Calculated properties

[DFT-PBE] h-BN-type magnesia, +2.25% [0001] uniaxial strain: energy difference ΔE with respect to the unstrained lattice = 3.152 meV per atom, σ (uniaxial, tension positive) = 3.963 GPa
[DFT-PBE] BiTe [Fm-3m] (remark: without LO-TO splitting): maximum zone-center phonon frequency (no LO-TO splitting) = 90 cm⁻¹; vs measured: BiTe (P-3m1): highest zone-centre phonon 128 cm⁻¹ (film, Raman at room temperature)
[PET-OMat-S+D3(BJ) (machine-learned potential)] Cd3Zn3STe5 [P3m1]: C44 = 14.31 GPa, Poisson's ratio (Voigt–Reuss–Hill average) = 0.338, polycrystalline longitudinal elastic wave velocity vl = 3.486 km s⁻¹, aggregate shear-wave velocity VS = 1.726 km s⁻¹, ΘD (elastic) = 186.1 K
[DFT-PBEsol] cubic lanthanum aluminum oxide [Pm-3m], -1.5% [111] uniaxial strain: average volume per atom = 10.6 Å³ per atom; vs measured: unstrained LaAlO3 (Pm-3m): volume 11.08 Å³/atom (diffraction)
[hybrid DFT (HSE06)] NbReS4, nanosheet (remark: doubtful: the gap is so narrow that the bands may be crossed or inverted): computed minimum direct energy gap = 0.032 eV
[GFN1-xTB (tight binding)] NbW3S7Se [Pm], (001)-plane biaxial strain: +2%, cell clamped out of plane: energy difference ΔE with respect to the unstrained lattice = 8.753 meV per atom, average in-plane stress (tensile positive) = 3.769 GPa
[DFT-PBEsol] orthorhombic lanthanum dititanate [Cmc2_1], -3.6% [010] uniaxial strain: distance from oxygen to the furthest atom in its first coordination sphere = 1.992 angstrom, mean transverse normal strain = 0.716 %
[DFT-PBE] RbCu3S2 [C2/m]: computed minimum direct energy gap = 0.548 eV
[rigid-ion Morse (force field)] ordered Mg0.25Zn0.75O [Cm], +2.4% (100) biaxial strain: lowest optical phonon frequency at Γ (imaginary shown as negative) = 109.0 cm⁻¹
[DFT-PBE] HfMn6Sn6 [P6/mmm], without spin polarization: energy difference ΔE with respect to the ferromagnetically initialised state = 511.3 meV per Mn atom
[DFT-PBE] Na3HF2 [C2/m], -0.8% uniaxial strain along [100]: electron effective mass = 1.02 mₑ
[GLLB-SC] K2MgHfO4 [C2/m]: computed minimum direct energy gap = 7.061 eV
[DFT-PBEsol] CoNi3Ge2Si2 [Pm], +1.2% (001) biaxial strain: D(E) averaged from about 0.2 eV below to about 0.2 eV above EF = 0.289 states/eV per atom, energy difference ΔE with respect to the unstrained lattice = 3.048 meV per atom, average in-plane stress (tensile positive) = 3.283 GPa
[HSE06@PBE] GeSnO3 [Amm2]: computed minimum direct energy gap = 3.588 eV
[HSE06@PBE] LiOH (anhydrous lithium hydroxide) [P4/nmm], -2% (001) biaxial strain: computed minimum direct energy gap = 6.336 eV
[DFT-PBEsol] Au3Pd2Sn [C2/m], keeping the Au3In2Sn lattice: D(E) averaged from about 0.2 eV below to about 0.2 eV above EF = 0.507 states/eV per atom
[DFT (LDA)] ScNbPTe2 [R3m]: D(E) averaged from about 0.2 eV below to about 0.2 eV above EF = 0.696 states/eV per atom
[DFT (LDA)] Mg2GeSiN4 [Pc], +2% uniaxial strain along [100], other dimensions held: electron effective mass = 0.31 mₑ
[DFT-PBEsol] ScTaMn4 [P-6m2]: average volume per atom = 12.9 Å³ per atom
[MACE-MPA-0 (machine-learned potential)] SnGe3Si8 [P3m1]: heat of formation = 0.06 eV per atom
[PBE+D3(BJ)] ZrSnS3Se [P3m1]: electron effective mass = 0.44 mₑ
[SevenNet-l3i5 (machine-learned potential)] Ta2TiC3 [P-3m1], -2.25% biaxial strain in the (11-20) plane, other dimensions held: energy difference ΔE with respect to the unstrained lattice = 24.83 meV per atom, average in-plane stress (tensile positive) = -16.97 GPa
[DFT (r2SCAN)] Pb3ZrSn2O9 [P4mm]: computed minimum direct energy gap = 3.213 eV
[DFT-PBE] YBi2O4Cl [P4/mmm], +1.5% uniaxial strain along [001]: mean transverse normal strain = -0.143 %